Computed values

According to PBEsol, antiperovskite InLu3N has a volume of 19.7 Å^3/atom. Experiment gives it a volume of 20.39 Å³/atom (diffraction).
At the LDA level, NiCoFe2 [P2/m, no. 10] (remark: doubtful: it includes the strain energy of another functional's geometry) shows a formation energy of 0.05 eV atom⁻¹.
According to PBE, a sheet of NbNBr has a mean density of states in a window of roughly ±0.2 eV centred on EF of 1.411 states/eV per atom.
At the r2SCAN+D3(BJ) level, HgCdTe2 [P-4m2, no. 115] shows a volume of 34.8 Å^3/atom.
At the PBEsol level, AlGa2InO6 [R3, no. 146] (uniaxial strain ∥ [1-100]: -0.5%) (remark: doubtful) shows a directionally averaged hole effective mass (harmonic mean) of 1.668 m₀.
According to SevenNet-0+D3(BJ) (machine-learned potential), Ti2SiGeO8 [Imm2, no. 44] (remark: without LO-TO splitting) has a highest Γ-point phonon frequency of 836 cm^-1.
According to PBE, a sheet of ReMoS4 has a workfunction of 4.47 eV.
According to PBE, NiAg3 [Pm-3m, no. 221] has a Poisson's ratio (Voigt–Reuss–Hill average) of 0.383, a polycrystalline longitudinal sound velocity of 3.899 km/s, a shear sound speed (polycrystalline) of 1.696 km/s and a Debye temperature derived from elastic moduli of 226.4 K.
At the r2SCAN+D3(BJ) level, Mo3TaS8 [P-6m2, no. 187] shows a volume of 18.3 Å^3/atom.
According to PBEsol, Ga4Sn3Pb [I-42m] (at 1.5 GPa) has a mean density of states in a window of roughly ±0.2 eV centred on EF of 0.479 states/eV per atom.
According to PBE, IrSbTe [Pca21] (remark: doubtful) has a directionally averaged hole effective mass (harmonic mean) of 0.301 m₀.
According to PBE+U, GdPd2Ga [Pnma] has a calculated band gap on the k-point mesh, which may exceed the true gap (0 if below 0.1 eV) of 0.00 eV.
According to MACE-MPA-0 (machine-learned potential), Mg6CuO7 [R-3m] has a volume of 9.7 Å^3/atom.
At the SevenNet-l3i5 (machine-learned potential) level, TiZr4O10 [R-3m, no. 166] shows a C44 of 127.7 GPa, a Poisson's ratio (Voigt–Reuss–Hill average) of 0.338, a polycrystalline longitudinal sound velocity of 7.777 km/s, a shear sound speed (polycrystalline) of 3.850 km/s and a Debye temperature derived from elastic moduli of 578.7 K.
According to PBEsol, Ba2OS [R-3m] (+1% biaxial strain in the (0001) plane) has a strain energy per atom of 1.355 meV atom⁻¹ and a half-trace of the in-plane stress tensor (compression negative) of 0.934 GPa.
At the PBEsol level, B2 AgMg (pressure: 4 GPa) shows a unit-cell parameter a of 3.230 Å, a ρ of 6.514 g/cc, a ⟨dNN⟩ of 2.797 Å, a minimum first-shell distance around Ag of 2.797 Å, a largest Ag–ligand distance in the first coordination shell of 2.797 Å and a volumetric change of -4.777 %. In experiments on AgMg (beta', Pm-3m) at ambient pressure, the density is 6.089 g/cm³ (single crystal, 150 K). In experiments on AgMg (β, cP2, Pm-3m) at ambient pressure, a = 3.31 Å.
At the PET-OMat-S (machine-learned potential) level, Ru6MoW [P-6m2, no. 187] shows a C44 of 106.5 GPa.
At the PBEsol level, InAlSc2Y2As6 [P2/m, no. 10] shows a formation energy of -0.91 eV atom⁻¹.
According to MS2, Ta3Nb4C7 [C2/m] (on the lattice of Ta3Nb4N7) has a mean density of states in a window of roughly ±0.4 eV centred on EF of 0.306 states/eV per atom.
At the GFN1-xTB (tight binding) level, wurtzite gallium arsenide [P63mc, no. 186] (+1.5% (0001) biaxial strain, out-of-plane dimension fixed) shows a lowest q = 0 optical phonon frequency ν_opt (minus sign if imaginary) of 48.63 cm^-1.
According to PBEsol, Rh2O3(II)-type indium oxide (uniaxial strain ∥ [001]: -2.4%) has a calculated VBM–CBM gap of 0.92 eV. When unstrained In2O3 (bixbyite, Ia-3) is measured, the band gap is 2.9 eV.
At the PBE+U level, Mn2Ti2BaO9 [Pmmn, no. 59] shows a largest local magnetic moment (spin contribution) of 3.120 Bohr magnetons.
According to SevenNet-l3i5 (machine-learned potential), ZrSnO3 [P4mm, no. 99] has a lowest q = 0 optical phonon frequency ν_opt (minus sign if imaginary) of -121.9 cm^-1.
At the PBE level, Ti3SeS2 [P-6m2] shows a calculated VBM–CBM gap of 0.00 eV.
At the WC level, TaBiSr2O6 [Amm2, no. 38] (+2% (010) biaxial strain, out-of-plane dimension fixed) shows a strain energy per atom of 5.336 meV atom⁻¹ and a half-trace of the in-plane stress tensor (compression negative) of 2.417 GPa.
At the PBEsol level, ZnCd3Se4 [Pm, no. 6] (uniaxial strain ∥ [100]: +0.8%) shows a calculated smallest valence-to-conduction band gap at the same k-point of 0.557 eV.
According to PBE, NbTaAl2O8 [Cm, no. 8] (biaxially strained by -1% in the (001) plane) has a volume of 12.2 Å^3/atom.
According to vdW-DF-C09, Hf3Ge3N8 [R3, no. 146] has an electron effective mass m* of 0.27 m₀.
According to HSE06@PBE, a sheet of GaInTe2 has a calculated VBM–CBM gap of 1.79 eV.
At the SevenNet-l3i5 (machine-learned potential) level, PdFe2 [P63/mmc] (remark: without LO-TO splitting) shows a highest Γ-point phonon frequency of 261 cm^-1.
At the PBE level, rock-salt gallium antimonide shows a volume of 24.4 Å^3/atom.
At the PBEsol level, TaSbO5 [I4mm, no. 107] shows a calculated smallest valence-to-conduction band gap at the same k-point of 1.834 eV.